## (0001)-oriented nickel subsulfide surface (R32, rhombohedral), film 4.8 angstroms in thickness
RPBE results
E_vac − EF: 5.1 eV

## B33 NiZr (Cmcm, orthorhombic)
GGA-PBEsol results
a-axis lattice constant: 3.255 angstrom
length of lattice vector b: 9.863 angstrom
c lattice constant: 4.019 angstrom
theoretical density: 7.719 g/cm^3
mean nearest-neighbor separation: 2.617 angstrom
shortest interatomic distance: 2.590 angstrom
experiment: a = 3.268, b = 9.937, c = 4.101 Å (diffraction, on the paper's own axes)

## PbZnCl6, two-dimensional structure
rSCAN results
valence band maximum below the vacuum level: 8.4 eV

## (110)-oriented AlGaMnCr3 surface (P4mm, tetragonal), film 4.1 angstroms in thickness
GGA-PBEsol results
remark: doubtful
surface energy: 2.2 J/m2

## willemite-II silicon nitride, substitutional Se on the N site, sublattice concentration 1/16
GGA-PBE results
remark: doubtful
net spin magnetic moment per cell: 0.125 μB
maximum spin magnetic moment on a single atom: 0.005 μB

## Ga2TeSe (R3m, rhombohedral), two-dimensional structure, 2-layer
HSE06@PBE results
remark: doubtful
valence band maximum below the vacuum level: 5.2 eV

## ZnCdTe2 (P-4m2, tetragonal)
r²SCAN results
calculated max. energy gap near EF: 1.485 eV
calculated highest occupied to lowest unoccupied eigenvalue gap: 1.485 eV

## CuInS2 (P3m1), (11-20) surface, 7.9 Å film
PBE+D3(BJ) results
valence band maximum below the vacuum level: 4.9 eV
experiment: CuInS2 (I-42d): ionisation energy = 5.05 eV

## (100)-oriented bismuth selenide surface (Pnma, orthorhombic), film 11.7 angstroms in thickness
GGA-PBE results
valence band maximum below the vacuum level: 5.5 eV

## CaSrPBr, film, in (110) orientation,, ca. 9 Å thick, in the ordered crystal's own setting
GGA-PBEsol results
calculated energy gap: 0.5 eV

## MgCa2P2O8 (R-3m, rhombohedral)
HSEsol results
calculated energy gap: 6.7 eV

## VCr2O6 (P42/mnm)
GGA-PBEsol results
net magnetization: 0.6 μB/atom

## MnP-type NiSi (Pnma)
RPBE results
calculated energy gap: 0.0 eV
experiment: band gap = 0 eV (metallic, no gap)

## (100)-oriented NiRuSi2 surface (Pmn21, orthorhombic), film 9.0 angstroms in thickness
GGA-PBEsol results
surface energy: 2.3 J/m2

## Ni4Pt3Fe3Mn2 (Pm, monoclinic)
GGA-PBEsol results
atomic volume: 12 A^3/atom

## NbTa3C3 (Cm, monoclinic)
GGA-PBEsol results
atomic volume: 12 A^3/atom

## InNi2Ti (Fm-3m, cubic), substitutional Hf on the Ti site, with 25% hafnium
LDA results
DOS within ~0.4 eV of EF: 0.765 states/eV per atom

## Si3C (Pmn21), (100) surface, 10.0 Å film
PW91 results
electron affinity χ: 4.4 eV

## Cd4TeS3 (P-43m)
Stillinger-Weber (force field) results
highest Γ-point phonon frequency of the simulation cell: 366.3 cm-1
mixing energy relative to CdTe and CdS in the F-43m structure: 33.92 meV per atom

## cubic diamond (carbon), (111) slab, 4.1 Å layer with hydrogen surface passivation
r²SCAN results
electron affinity χ: 0.7 eV

## GeSi4C (Cm, monoclinic), substitutional B on the C site, sublattice concentration 1/6
GFN1-xTB (tight binding) results
DOS within ~0.4 eV of EF: 0.118 states/eV per atom

## (10-10)-oriented InSc2N3 surface (P-3m1, trigonal), film 5.6 angstroms in thickness
HSE06+D3(BJ)-ATM results
calculated energy gap: 1.0 eV

## (010)-oriented barium hydride surface (Pnma, orthorhombic), film 10.3 angstroms in thickness
r²SCAN results
surface energy: 0.5 J/m2

## (110)-oriented zincblende magnesium oxide surface, film 21.2 angstroms in thickness
r²SCAN results
mean nearest-neighbor separation: 1.952 angstrom
distance between the top and bottom atomic planes of the slab: 19.25 angstrom
shortest interatomic distance: 1.868 angstrom

## HgTe (F-43m)
GGA-PBE results
a-axis lattice constant: 6.657 angstrom
experiment: a = 6.44 Å (sphalerite)

## InScN2, film, in (110) orientation,, thickness ≈ 9 Å, indexed as {100} in the underlying cubic cell, Y substituted for the outermost Sc
LDA results
E_vac − EF: 3.7 eV

## Al6GaInAs8 (P1, triclinic)
MACE-MPA-0+D3(BJ) (machine-learned potential) results
atomic volume: 23 A^3/atom

## HfSSe (P2/m, monoclinic), two-dimensional structure, 3-layer
GGA-PBE results
electron affinity χ: 5.3 eV

## H2Zn4AsPO10 (P1, triclinic)
r²SCAN results
formation enthalpy: -1.7 eV per atom

## BaMgGe (P4/nmm), (100) surface, 4.6 Å film
GGA-PBEsol results
electron affinity χ: 1.8 eV

## KYF4 (R-3m)
LDA results
remark: doubtful; without LO-TO splitting
maximum zone-center phonon frequency (no LO-TO splitting): 475 cm-1

## α-quartz silica, substitutional Ag on the Si site, sublattice concentration 1/9
PBE+D3(BJ) results
net spin magnetic moment per cell: 1 μB
maximum spin magnetic moment on a single atom: 0.212 μB